First-principles data

PET-OMAD-S (machine-learned potential) predicts that Li2O in Fm-3m (+2.4% uniaxial strain along [110]) has a direction-averaged lattice contribution to the thermal conductivity at room temperature of 16.23 W/mK and an average κL at room temperature (isotopically pure) of 16.62 W/mK.
PET-OMAD-S (machine-learned potential) gives MgCd2S3 in P-3m1 (-1% biaxial strain in the (0001) plane) a direction-averaged lattice contribution to the thermal conductivity at room temperature of 2.064 W/mK, an in-plane (⊥ c) lattice thermal conductivity at room temperature of 2.132 W/mK, a c-axis lattice thermal conductivity at room temperature of 1.927 W/mK and an average κL at room temperature (isotopically pure) of 2.072 W/mK.
As measured, Cu2ZnSnS4 (I-42m) has a thermal conductivity of 3 W/(m K) (300 K, measured total conductivity of a poor electrical conductor). PET-OMAD-S (machine-learned potential) gives Cu2ZnSnS4 in I-42m a direction-averaged lattice contribution to the thermal conductivity at room temperature of 10.99 W/mK, an in-plane (⊥ c) lattice thermal conductivity at room temperature of 11.47 W/mK, a c-axis lattice thermal conductivity at room temperature of 10.04 W/mK and an average κL at room temperature (isotopically pure) of 11.20 W/mK.
PET-OMAD-S (machine-learned potential) gives orthorhombic CsCuO2 in Cmcm a direction-averaged lattice contribution to the thermal conductivity at room temperature of 3.283 W/mK and an average κL at room temperature (isotopically pure) of 3.308 W/mK.
PET-MAD-S 1.6 (machine-learned potential) predicts that monoclinic MgP4 in P21/c has a direction-averaged lattice contribution to the thermal conductivity at room temperature of 7.878 W/mK and an average κL at room temperature (isotopically pure) of 7.951 W/mK.
Measurements on WSe2 (P63/mmc) find a thermal conductivity of 2.45 W/(m K) (along c, 295 K, time-domain thermoreflectance) and a thermal conductivity of 40 W/(m K) (in the basal plane, 295 K, time-domain thermoreflectance). r2SCAN+D3(BJ) predicts that 2H-WSe2 in P63/mmc has a direction-averaged lattice contribution to the thermal conductivity at room temperature of 40.27 W/mK, an in-plane (⊥ c) lattice thermal conductivity at room temperature of 58.88 W/mK and an average κL at room temperature (isotopically pure) of 43.38 W/mK.
PET-OMat-S (machine-learned potential) gives B3 BeS (biaxially strained by +1% in the (110) plane) a direction-averaged lattice contribution to the thermal conductivity at room temperature of 146.5 W/mK and an average κL at room temperature (isotopically pure) of 156.8 W/mK.
As measured, Ge0.25Si0.75 (alloy, amorphous) has a thermal conductivity of 0.76 W/(m K) (film, differential 3-omega) and a thermal conductivity of 0.76 W/(m K) (298 K, cross-plane, sputtered film). PBEsol predicts that tetragonal ordered Ge0.25Si0.75 in P-4m2 (at 6 GPa) (remark: doubtful) has a direction-averaged lattice contribution to the thermal conductivity at room temperature of 57.05 W/mK, an in-plane (⊥ c) lattice thermal conductivity at room temperature of 61.22 W/mK, a c-axis lattice thermal conductivity at room temperature of 48.70 W/mK and an average κL at room temperature (isotopically pure) of 63.53 W/mK.
PET-OMat-S (machine-learned potential) gives orthorhombic ordered Mg0.75Zn0.25O in Pmm2 a direction-averaged lattice contribution to the thermal conductivity at room temperature of 21.43 W/mK and an average κL at room temperature (isotopically pure) of 22.10 W/mK.
PBEsol gives Sn2PbSiO8 in Imm2 (remark: doubtful) a direction-averaged lattice contribution to the thermal conductivity at room temperature of 9.201 W/mK and an average κL at room temperature (isotopically pure) of 9.294 W/mK.
When unstrained Si3N4 (P63/m) is measured, the thermal conductivity is 69 W/(m K) (in the basal plane, 300 K). When unstrained Si3N4 (phase not stated) is measured, the thermal conductivity is 29 W/(m K) (ceramic, 298 K, hot pressed). When unstrained Si3N4 (β, P63/m) is measured, the thermal conductivity is 180 W/(m K) (single crystal, along c, single grain within a sintered ceramic, thermoreflectance microscopy). PET-OMAD-S (machine-learned potential) predicts that gamma-Si3N4 in Fd-3m (+1.6% strain applied along the [001] axis) has a direction-averaged lattice contribution to the thermal conductivity at room temperature of 106.0 W/mK, an in-plane (⊥ c) lattice thermal conductivity at room temperature of 107.2 W/mK, a c-axis lattice thermal conductivity at room temperature of 103.5 W/mK and an average κL at room temperature (isotopically pure) of 109.1 W/mK.
Experiment gives KTaO3 (Pm-3m) a thermal conductivity of 13.4 W/(m K) (300 K, 3-omega). PBEsol gives KTaO3 in Cmmm (remark: doubtful) a direction-averaged lattice contribution to the thermal conductivity at room temperature of 6.540 W/mK and an average κL at room temperature (isotopically pure) of 6.556 W/mK.